Calculated properties

We ran LDA on Sb1 Se4 V1 (P-6m2) (+1% uniaxial strain along [11-20], other dimensions held) and found that its N(E) within ~0.2 eV of EF is 0.514 states/eV per atom, its spin polarization around the Fermi energy is -30.00 % and its largest local magnetic moment (spin contribution) is 0.994 μB.
When Zr2CS MAX phase (-1.2% biaxial strain in the (11-20) plane) is calculated with r²SCAN, the N(E) within ~0.2 eV of EF is 0.196 states/eV per atom, the energy relative to the unstrained structure is 5.136 meV per atom and the average in-plane stress (tensile positive) is -4.429 GPa.
When Bi2 Se1 (I41/amd) (+1.5% uniaxial strain along [001]) is calculated with GGA-PBEsol (remark: doubtful), the N(E) within ~0.2 eV of EF is 0.423 states/eV per atom.
We ran GGA-PBEsol on Al3 C3 In1 (P-6m2) (-1.5% uniaxial strain along [1-100]) and found that its N(E) within ~0.2 eV of EF is 0.277 states/eV per atom, its energy relative to the unstrained structure is 1.301 meV per atom and its uniaxial stress (tension positive) is -1.878 GPa.
We ran LDA (VWN) on Cl6 Cs2 Cu1 Ga1 (Fm-3m) (remark: doubtful) and found that its N(E) within ~0.2 eV of EF is 0.102 states/eV per atom.
We ran GGA-PBEsol on CoPd (P3m1) (+1.5% uniaxial strain along [1-100]) and found that its N(E) within ~0.2 eV of EF is 0.944 states/eV per atom, its spin polarization around the Fermi energy is -67.78 %, its largest local magnetic moment (spin contribution) is 1.944 μB, its energy relative to the unstrained structure is 2.187 meV per atom and its uniaxial stress (tension positive) is 3.619 GPa. Experiment gives unstrained CoPd (alloy, Fm-3m) an ordered moment of 2 μB (for Co, neutron diffuse scattering).
When HfVSi2 (R-3m) is calculated with TPSS, the N(E) within ~0.2 eV of EF is 0.830 states/eV per atom and the average Fermi velocity is 2.718 10⁵ m/s.
When Co1 Fe1 Ni2 (Pmmm) is calculated with r²SCAN, the N(E) within ~0.2 eV of EF is 0.628 states/eV per atom, the average Fermi velocity is 3.950 10⁵ m/s, the spin polarization around the Fermi energy is -58.01 % and the largest local magnetic moment (spin contribution) is 2.925 μB.
We ran GGA-PBEsol on CrCdSTe (P3m1) and found that its N(E) within ~0.2 eV of EF is 0.553 states/eV per atom, its average Fermi velocity is 3.481 10⁵ m/s, its spin polarization around the Fermi energy is 1.54 % and its largest local magnetic moment (spin contribution) is 3.179 μB.
When C3 Ge1 Mo3 Sn1 (P3m1) (at 20 GPa) is calculated with PW91, the N(E) within ~0.2 eV of EF is 0.538 states/eV per atom.
We ran GGA-PBEsol on Mn1 Ni6 Pt1 (Fm-3m) and found that its N(E) within ~0.2 eV of EF is 1.189 states/eV per atom, its spin polarization around the Fermi energy is -41.18 % and its largest local magnetic moment (spin contribution) is 3.431 μB.
We ran PBE+D3(BJ) on Br3 I3 Ru2 (Amm2) (+1.6% biaxial strain in the (100) plane) and found that its N(E) within ~0.2 eV of EF is 0.773 states/eV per atom, its energy relative to the unstrained structure is 1.054 meV per atom and its average in-plane stress (tensile positive) is 0.481 GPa.
When C1 N4 V2 Zr3 (R-3m) is calculated with LDA, the N(E) within ~0.2 eV of EF is 0.467 states/eV per atom.
When bcc Ta (+1.6% uniaxial strain along [110]) is calculated with GGA-PBEsol, the N(E) within ~0.2 eV of EF is 1.353 states/eV per atom and the average Fermi velocity is 5.867 10⁵ m/s.
We ran vdW-DF on Pt1 Ti2 Zn1 (P4/mmm) and found that its N(E) within ~0.2 eV of EF is 1.004 states/eV per atom and its average Fermi velocity is 2.858 10⁵ m/s.
When Mn4 N1 (P-43m) is calculated with WC (remark: doubtful), the N(E) within ~0.2 eV of EF is 1.296 states/eV per atom.
We ran GGA-PBEsol on C1 Hf1 Si1 W1 (R3m) (-0.8% biaxial strain in the (0001) plane) and found that its N(E) within ~0.2 eV of EF is 0.488 states/eV per atom, its average Fermi velocity is 3.940 10⁵ m/s, its energy relative to the unstrained structure is 1.456 meV per atom and its average in-plane stress (tensile positive) is -1.797 GPa.
When F1 Ni1 V1 (R3m) (-2.25% biaxial strain in the (0001) plane, other dimensions held) is calculated with GGA-PBE, the N(E) within ~0.2 eV of EF is 0.914 states/eV per atom, the average Fermi velocity is 2.773 10⁵ m/s, the energy relative to the unstrained structure is 12.86 meV per atom and the average in-plane stress (tensile positive) is -8.086 GPa.
When Al2Cu (C2/m) (+1% biaxial strain in the (001) plane) is calculated with rSCAN, the N(E) within ~0.2 eV of EF is 0.262 states/eV per atom.
When α-Sn is calculated with GGA-PBEsol (remark: doubtful), the N(E) within ~0.2 eV of EF is 0.070 states/eV per atom.
When Co4 Fe2 Ge1 Pb1 (P4/mmm) is calculated with GGA-PBEsol (remark: doubtful), the N(E) within ~0.2 eV of EF is 0.761 states/eV per atom.
When Au1 Sn4 (Ccce) (on the lattice of IrSn4) is calculated with LAK (remark: doubtful), the N(E) within ~0.2 eV of EF is 0.339 states/eV per atom.
We ran LDA on SrNiSnH (P4/nmm) (+1.2% biaxial strain in the (100) plane) and found that its N(E) within ~0.2 eV of EF is 0.351 states/eV per atom, its energy relative to the unstrained structure is 1.545 meV per atom and its average in-plane stress (tensile positive) is 1.189 GPa.
When Au1 Pt1 (P-6m2) (+1% uniaxial strain along [0001], other dimensions held) is calculated with GGA-PBEsol, the N(E) within ~0.2 eV of EF is 0.510 states/eV per atom, the average Fermi velocity is 7.261 10⁵ m/s, the energy relative to the unstrained structure is 1.627 meV per atom and the uniaxial stress (tension positive) is 2.951 GPa.